Calculated properties

According to PBEsol, SbAsN6 (R3) (remark: without LO-TO splitting) has a highest optical phonon frequency at Γ of 906 cm^-1.
At the PBEsol level, TiRhCuPb (F-43m) (remark: without LO-TO splitting) shows a highest optical phonon frequency at Γ of 183 cm^-1.
At the PET-OMat-S (machine-learned potential) level, ZrZnGa (F-43m) (remark: without LO-TO splitting) shows a highest optical phonon frequency at Γ of 231 cm^-1.
At the PBEsol+D3(BJ) level, Na2HgTe2 (I4/mmm) (remark: without LO-TO splitting) shows a highest optical phonon frequency at Γ of 213 cm^-1.
At the PET-MAD-S 1.6 (machine-learned potential) level, AlB2-type tantalum diboride (P6/mmm) (under uniaxial strain of -3% in the [11-20] direction) (remark: without LO-TO splitting) shows a highest optical phonon frequency at Γ of 907 cm^-1.
At the PBEsol level, Sc3In3Al2N8 (P2/m) (remark: without LO-TO splitting) shows a highest optical phonon frequency at Γ of 655 cm^-1.
At the vdW-DF2 level, 1T-palladium disulfide (remark: without LO-TO splitting) shows a highest optical phonon frequency at Γ of 296 cm^-1. Experimentally, PdS2 (Pbca) has a highest zone-centre phonon of 482 cm⁻¹ (film, 10 nm, polarized Raman).
At the HSE06 level, AuAg3 (I4/mmm) (-3% biaxial strain in the (001) plane, other dimensions held) (remark: without LO-TO splitting) shows a highest optical phonon frequency at Γ of 177 cm^-1.
At the PBEsol level, V2Pd (Fmmm) (remark: without LO-TO splitting) shows a highest optical phonon frequency at Γ of 308 cm^-1.
At the r2SCAN level, GdAgO (P4/nmm) (remark: without LO-TO splitting) shows a highest optical phonon frequency at Γ of 517 cm^-1.
According to r²SCAN+rVV10, Ca2PbCl6 (C2/m) (in the unit cell of Ca2PbBr6) (remark: without LO-TO splitting) has a highest optical phonon frequency at Γ of 252 cm^-1.
According to optB88-vdW, PbSnSe2 (R3m) (remark: without LO-TO splitting) has a highest optical phonon frequency at Γ of 155 cm^-1.
At the PET-OMAD-S (machine-learned potential) level, La2Cu2GeSn (P-6m2) (remark: without LO-TO splitting) shows a highest optical phonon frequency at Γ of 201 cm^-1.
According to PBEsol, NaLa2AgTe4 (P2/m) (remark: without LO-TO splitting) has a highest optical phonon frequency at Γ of 165 cm^-1.
At the PBEsol level, MgSc2SnO6 (R3) (at 4 GPa) (remark: without LO-TO splitting) shows a highest optical phonon frequency at Γ of 651 cm^-1.
According to PBEsol, Zn4SSeTe2 (Pmm2) (remark: without LO-TO splitting) has a highest optical phonon frequency at Γ of 206 cm^-1.
According to PBEsol, GdTeF (P4/nmm) (remark: without LO-TO splitting) has a highest optical phonon frequency at Γ of 265 cm^-1.
At the HSE06 level, Cu2InGaS4 (I-4) (remark: without LO-TO splitting) shows a highest optical phonon frequency at Γ of 343 cm^-1.
At the vdW-DF-C09 level, NaScS2 (P-3m1) (remark: without LO-TO splitting) shows a highest optical phonon frequency at Γ of 361 cm^-1.
According to PET-OMat-S (machine-learned potential), Pt6AuBi (Fm-3m) (remark: without LO-TO splitting) has a highest optical phonon frequency at Γ of 158 cm^-1.
According to PET-MAD-S 1.6 (machine-learned potential), TaTiN (P-3m1) (remark: without LO-TO splitting) has a highest optical phonon frequency at Γ of 572 cm^-1.
At the HSE06 level, ordered AlAs0.2Sb0.8 (R3m) (remark: without LO-TO splitting) shows a highest optical phonon frequency at Γ of 363 cm^-1.
According to SOGGA, RbMgAuSe2 (Cmme) (on the lattice of RbMgAuTe2) (remark: without LO-TO splitting) has a highest optical phonon frequency at Γ of 309 cm^-1.
At the PBEsol level, LaAlTa2O8 (Imm2) (remark: without LO-TO splitting) shows a highest optical phonon frequency at Γ of 846 cm^-1.